Calculated properties

monoclinic PtCo2CuRuAl5 (Cm) by r2SCAN → mean atomic volume 13.8 Å3/atom
Mg5TaO6 (C2/m) by PET-OMat-S (machine-learned potential) → mean atomic volume 10.3 Å3/atom
CsCl-type nickel monoxide by rigid-ion Morse (force field) (remark: not the ground state) → mean atomic volume 8.6 Å3/atom; vs experiment: NiO (Fm-3m): volume = 9.12 Å³/atom (diffraction)
rhombohedral Ta7Co6 (R-3m), uniaxial strain ε = +2% along [0001] by r2SCAN → mean atomic volume 14.2 Å3/atom